With r²SCAN-L, we obtain for Sb₄SeTe₅ (Imm2) (at 3 GPa) a V/N of 29.4 Å^3/atom.

With rVV10, we obtain for C4Cl6Ge2O4Ru (P21/c) (at 1 GPa) (remark: doubtful) a direction-averaged hole mass m_h (harmonic mean) of 3.710 m₀.

Calculations on TaAsTe (P4/nmm) (lattice parameters set to TaAsSe values) with r2SCAN yield a mean nearest-neighbour (NN) spacing of 2.715 Å and an avg. NN distance at the Te site (5 neighbors) of 2.918 Å.

With PBEsol, we obtain for Li₄Au₃Sb (I4/mmm) (remark: without LO-TO splitting) a maximum zone-center phonon frequency (no LO-TO splitting) of 387 1/cm.

Calculations on Hf3ZrO2Te2 (P3m1) with r2SCAN yield a V/N of 17.7 Å^3/atom.

With PET-OMat-S (machine-learned potential), we obtain for Na₂PdS₂ (Cmc2₁) a lowest zone-center optical phonon frequency (negative if imaginary) of 31.71 1/cm.

With PBEsol, we obtain for UCo6Ge6 (P6/mmm) (remark: doubtful) a near-Fermi-level density of states (DOS, window half-width ≈ 0.4 eV) of 0.988 states/eV per atom.

Calculations on Sr₂CuAuO₄ (C2/m) with r2SCAN (remark: doubtful: two programs disagree under PBEsol) yield a direction-averaged hole mass m_h (harmonic mean) of 2.040 m₀.

Calculations on Pt5InGe (P4/mmm) with PBEsol yield a V/N of 16.1 Å^3/atom.

Calculations on HfTaO₄ (C2/m) with PET-OMat-S (machine-learned potential) yield a Hill-averaged shear modulus G_H of 30.96 GPa, a Hill-averaged Young's modulus of 87.87 GPa, a ν_H of 0.419, an aggregate compressional wave velocity V_P of 5.159 km/s, a v_t (polycrystal) of 1.927 km/s and a Debye temperature from elastic constants of 269.8 K.

With GAM, we obtain for SrVF₆ (R3̄m) (lattice parameters set to BaVF₆ values) a calculated E_g of 0.00 eV.

Calculations on MgSc₂ZrO (P4/mmm) with MACE-MPA-0 (machine-learned potential) (remark: without LO-TO splitting) yield a maximum zone-center phonon frequency (no LO-TO splitting) of 400 1/cm.

Calculations on PbMoF6 (P312) with PBEsol yield a heat of formation of -2.38 eV per atom.

Calculations on COS (R3m) with MACE-MPA-0+D3(BJ) (machine-learned potential) yield a V/N of 23.2 Å^3/atom.

With r2SCAN, we obtain for Ga₃AlN₂As₂ (Pm) (under biaxial strain of +1% in the (001) plane) a near-Fermi-level density of states (DOS, window half-width ≈ 0.2 eV) of 0.019 states/eV per atom, an E(ε) − E(0) of 2.125 meV/atom and an average in-plane stress (tensile positive) of 2.075 GPa.

With HSE06, we obtain for Sr₃WS₆ (C2/m) a heat of formation of -1.35 eV per atom.

With LDA+U, we obtain for fluorite TiO₂ a calculated E_g of 1.06 eV. Experimentally, TiO2 (phase not stated) has a band gap of 3.0 eV (298 K).

With r2SCAN, we obtain for BaSi₇P₁₀ (P1) a heat of formation of -0.37 eV per atom.

With r2SCAN, we obtain for V₃B₄ (Immm) (shear strain of +1.5% between the [001] and [010] directions) a near-Fermi-level density of states (DOS, window half-width ≈ 0.2 eV) of 0.386 states/eV per atom, an E(ε) − E(0) of 1.415 meV/atom and a shearing stress (τ) of 3.569 GPa.

Calculations on GaAl₂B₂P₅ (R3m) with GW (G₀W₀@r²SCAN) yield a calculated minimum direct band gap of 1.810 eV and a median ħω of optical transitions of 6.045 eV.

Calculations on ZnSe (P6₃/mmc) with PET-MAD-S 1.6 (machine-learned potential) yield a V/N of 19.0 Å^3/atom. As measured, ZnSe (F-43m) has a volume of 22.55 Å³/atom (diffraction).

Calculations on VS (P6₃mc) with r2SCAN (remark: doubtful) yield a structural energy difference relative to the Pnma form of 149.5 meV/atom.

With MACE-MPA-0 (machine-learned potential), we obtain for Ta2CrAg (P4/mmm) (remark: doubtful: it relaxed to a cell whose proportions differ from the given one's by over 8%) a V/N of 16.6 Å^3/atom.

With PBEsol, we obtain for Mg₂VO₃ (Immm) a heat of formation of -2.44 eV per atom.

With OFR2, we obtain for Cr₂HgN (Pmmn) a near-Fermi-level density of states (DOS, window half-width ≈ 0.2 eV) of 0.653 states/eV per atom, a spin polarization near the Fermi level of -19.24 % and a maximum local spin moment of 2.822 Bohr magnetons.

Calculations on Cs3Rb2AuSbAs (R3m) with mBJ yield a calculated minimum direct band gap of 1.856 eV.

Calculations on CuPt-ordered Ga₂PAs (at 2 GPa) with PBEsol+SOC yield a calculated E_g of 1.03 eV. In the lab, Ga2PAs (alloy, F-43m) at ambient pressure shows a band gap of 2.0 eV (300 K).

With HSE06, we obtain for Rb₂PbI₄ (C2/m) a calculated E_g of 3.24 eV.

Calculations on Pb₃O₄ (Pbam) (+1% [100] uniaxial strain, lateral dimensions fixed) with HSEsol+SOC yield a calculated E_g of 1.96 eV. When unstrained Pb3O4 (red lead, P42/mbc) is measured, the band gap is 2.14 eV.

With PET-OMAD-S+D3(BJ) (machine-learned potential), we obtain for Hf₄Se₅S₃ (Pm) (Pm ordered phase, 50% dissimilar pairs) a V/N of 22.0 Å^3/atom.

With r²SCAN+rVV10, we obtain for MoSn₃Se₈ (P3m1) a V/N of 25.0 Å^3/atom.

With PBEsol, we obtain for Pt3PdCo4 (P4mm) (spins ferromagnetic) a magnetization M of 1.07 μB/atom.